Calculated properties

## CuNi4FeS8 [F-43m], +2% uniaxial strain along [111]
DFT-PBE results
calculated band gap: 0.00 eV

## Al₈NAs₄Sb₃ [P3m1], on the lattice of Ga8NAs4Sb3
DFT (LDA) results
calculated band gap: 0.00 eV

## BiSeBr [Pnma]
MS2 results
calculated smallest direct gap: 1.845 eV
experimental value: BiSeBr (Pnma): smallest direct gap = 1.54 eV (film, room-temperature photoluminescence peak)

## WSSe [P3̄m1]
GW (G0W0@PBE) results
remark: doubtful
calculated band gap: 1.24 eV
experimental value: WSSe (P3m1): optical gap = 1.84 eV (film, 1 layer, photoluminescence band centre)

## indium digermanate [Fd3̄m], at 1.5 GPa
revPBE+D3(BJ) results
calculated smallest direct gap: 1.330 eV
experimental value: In2Ge2O7 (C2/m) at ambient pressure: band gap = 4.43 eV

## strontium metaplumbate [Imma]
vdW-DF-cx results
calculated band gap: 0.44 eV
experimental value: SrPbO3 (Pnma): band gap = 1.76 eV (optical)

## defect chalcopyrite cadmium gallium telluride, +1% biaxial strain in the (100) plane
HSE06@PBE results
calculated smallest direct gap: 1.784 eV

## titanium(IV) selenide [P4₂/nmc]
DFT-PBE results
formation energy: -0.76 eV/atom

## lithium metaarsenite [P3m1]
PBE+D3(BJ) results
density: 3.647 g/cm³
mean distance to the nearest neighbour: 1.930 Å
lattice constant a: 3.623 Å
lattice constant c: 4.559 Å
mean distance from the As site to its 4 nearest neighbours: 2.012 Å

## AlB3P4 [P-6m2]
PBE+D3(BJ) results
density: 2.156 g/cm³
mean distance to the nearest neighbour: 1.983 Å
lattice constant a: 3.434 Å
lattice constant c: 13.82 Å
mean distance from the P site to its 3 nearest neighbours: 1.983 Å

## SnMoS₂Se₂ [P2/m]
MS2 results
calculated band gap: 0.00 eV

## hexagonal boron nitride, -0.75% uniaxial strain along [0001]
HSE06@PBE results
calculated band gap: 4.73 eV
experimental value: unstrained BN (hexagonal, P63/mmc): band gap = 5.8 eV (298 K)

## CdZn₂Se₃ [P3m1], +1% uniaxial strain along [11-20]
DFT-r2SCAN results
mean electron effective mass: 0.12 m_e

## Al₅NAs₄ [R3m]
DFT-HSE06 results
calculated smallest direct gap: 0.501 eV

## Rb₃CrBr₆ [I4/mmm], at 4 GPa
DFT-PBEsol results
largest spin moment on one atom: 2.663 μB

## barium metatitanate [C222₁]
DFT-PBE results
lattice constant a: 5.852 Å
lattice constant b: 10.01 Å
lattice constant c: 14.14 Å
density: 5.610 g/cm³
mean distance to the nearest neighbour: 2.086 Å
shortest distance from O to its first shell of neighbours: 1.856 Å
experimental value: BaTiO3 (tetragonal, P4mm): density = 5.9988 g/cm³ (single crystal, 298 K)

## WTiSe₄, 2D sheet
HSEsol results
remark: doubtful: this k-mesh is coarse for a metal
work function: 5.88 eV

## niobium monophosphide [P6̄m2]
DFT-r2SCAN results
density of states within about 0.2 eV of the Fermi level: 0.223 states/eV per atom
mean Fermi velocity: 3.425 10⁵ m/s

## CaTlGaN₂ [Cm]
DFT-PBEsol results
volume: 14.7 Å³/atom

## MgGe₂PbO₅ [P3m1], at 2 GPa
DFT-PBEsol results
remark: doubtful: the gap is so narrow that the bands may be crossed or inverted
calculated smallest direct gap: 0.132 eV

## Mn₂Co₃Ni₃ [P4̄m2]
DFT-PBE results
calculated band gap: 0.00 eV

## Fe₂CoPdNi₄ [C2/m], -0.75% uniaxial strain along [010]
DFT-PBE results
net magnetic moment: 1.29 μB/atom

## WMoSe3Te, sheet, +1.5% uniaxial strain in its plane, at right angles to a shortest lattice vector, other dimensions held
Stillinger-Weber (force field) results
energy relative to the unstrained cell: 2.464 meV/atom
uniaxial stress, positive in tension: 1.598 N/m

## MgCdGa4O8 [F-43m]
HSE06@PBE results
calculated smallest direct gap: 3.883 eV